cubic Tb3InC(1 1 1) (space group Pm-3m, No. 221) | r2SCAN | surface energy: 1.6 J/m²
monoclinic Sc8C2N3(1 1 1) (space group C2/m, No. 12) | r2SCAN | work function: 3.1 eV
orthorhombic Na2HoWO4(PO4) (space group Ibca, No. 73) | r2SCAN | density: 4.96 g/cm³ | energy above competing phases: 24 meV/atom
tetragonal Nb4MoSb4(1 1 0) (space group I4/m, No. 87) | RPBE | adsorption energy of O by RPBE: -0.585 eV
monoclinic ordered ZnSiAs0.5P1.5 (space group C2, No. 5) | r2SCAN | net magnetic moment: 0.0 μB per atom
Nb3C (space group Pmmn), (210) surface | r2SCAN | surface energy: 2.7 J/m²
orthorhombic CaPtZn (space group Cmcm, No. 63) | r2SCAN | shear modulus: 36 GPa | Young's modulus: 96 GPa
tetragonal ordered Mg0.875Cd0.125Al2GeN4 (space group I-42m, No. 121) | r2SCANh | net magnetic moment: 0.0 μB per atom
orthorhombic Co5B16 (space group Pmma, No. 51) | r2SCAN | formation energy: -0.1 eV per atom
monoclinic Lu2O2(O2) (space group C2/m, No. 12) | HSE06 | calculated band gap: 5.9 eV
tetragonal Sr2MgWO6(0 0 1) | band alignment in G0W0 (on r2SCAN's bands) (remark: from the mean of two faces 1.6 eV apart) | ionisation energy by G0W0: 6.73 eV | electron affinity by G0W0: 1.65 eV
tetragonal YZr2N3 (space group I4/mmm, No. 139) | r2SCAN | surface energy of the lowest termination of the easiest face at the N-rich limit: 1.13 J/m² | work function of the lowest termination of the easiest face at the N-rich limit: 1.64 eV
cubic Li2MgPb (space group Fm-3m, No. 225) | PBEsol | volume: 19 Å³ per atom [experiment: volume = 19.49 Å³/atom (diffraction)]
rhombohedral Hf2Zn3Al(0001) (space group R-3m, No. 166) | the study of adsorption in HSE06+D4 (starting from r2SCAN's structures) | adsorption energy of H by HSE06+D4: -0.86 eV
PbPtBr6 (space group C2/c), Bi on Pt's site | the study of a defect (r2SCAN+rVV10, against HSE06's band edges) | defect's formation energy in mid-gap, under the growth that favours it: 0.95 eV
monoclinic Bi4O3(BO3)2 (space group P2_1/c, No. 14) | derived from HSE06, and from the study of self-trapping (r2SCAN, with the carrier's self-interaction removed), with any spin-orbit correction | calculated band gap, with any spin-orbit shift, less the depth of the self-trapped hole's level: 1.98 eV
monoclinic Mg5VO6 (space group C2/m, No. 12) | r2SCAN+U | shear modulus: 129 GPa | Young's modulus: 309 GPa
tetragonal NiZnAl4(2 1 3) (space group I4_1/amd, No. 141), spin-unpolarized | r2SCAN | surface energy: 1.4 J/m²
cubic Li2AuGa (space group F-43m, No. 216) | r2SCAN | shear modulus: 33 GPa | Young's modulus: 85 GPa
orthorhombic Ta3W13 (space group Amm2, No. 38) | r2SCAN | adsorption energy of F by r2SCAN: -1.837 eV
CaNiIn4 (space group Pmma), (211) surface | r2SCAN | adsorption energy of whole NH3 in r2SCAN: -0.99 eV
K4SCl2 (space group I41/amd) | r2SCAN+rVV10 | net magnetic moment: 0.0 μB per atom
orthorhombic InGaSnO5 (space group Pnma, No. 62) | HSE06 | calculated least direct gap: 3.40 eV | calculated band gap with spin-orbit coupling: 3.36 eV
triclinic Mg24Al15SbN32 (space group P1, No. 1) | r2SCANh | calculated band gap: 2.5 eV
rhombohedral In2HfI6 (space group R-3, No. 148), gap: HSE06 | the Bethe-Salpeter equation (on r2SCAN's bands, from HSE06's gap) | photon energy of the first bright exciton (counted from HSE06's gap): 2.13 eV
monoclinic Ag2ZnGeSeS3 (space group Cm, No. 8) | HSE06 | calculated least direct gap: 1.44 eV
rhombohedral Li2La2Co15 (space group R-3m, No. 166) | r2SCAN | density: 7.66 g/cm³ | energy above competing phases: 43 meV/atom | cohesive energy: 4.28 eV/atom | states at Fermi level: 0.77 per eV per atom
tetragonal BaCu2O2 (space group I4_1/amd, No. 141) | r2SCAN+U | density: 5.99 g/cm³ | energy above competing phases: -43 meV/atom
tetragonal In2TeSe4 (space group I4/m, No. 87) | r2SCAN+rVV10 | density: 5.61 g/cm³ | energy above competing phases: -2 meV/atom | cohesive energy: 3.15 eV/atom
monoclinic Eu5Rh2 (space group C2/c, No. 15) | r2SCAN+rVV10 | density: 8.01 g/cm³ | energy above competing phases: -16 meV/atom | cohesive energy: 3.75 eV/atom | states at Fermi level: 0.88 per eV per atom
hexagonal HoNiHg (space group P-62m, No. 189), hydrogen interstitial | r2SCAN (remark: 4f moments left out) | binding energy of one added H atom: 0.84 eV | volume that one added H atom takes up: 1.8 Å³ | change of the cell's net moment with one H atom added: 0.00 μB
monoclinic ordered In0.5Ga0.5Br2 (space group P2/c, No. 13) | r2SCAN+rVV10 | volume: 33 Å³ per atom